How well do first-principles methods describe Na5YMo4O16 (I41/a)?

Volume
- calculated, DFT (r2SCAN): 14.11 Å³/atom
- measured: 14.23 Å³/atom (293 K, diffraction)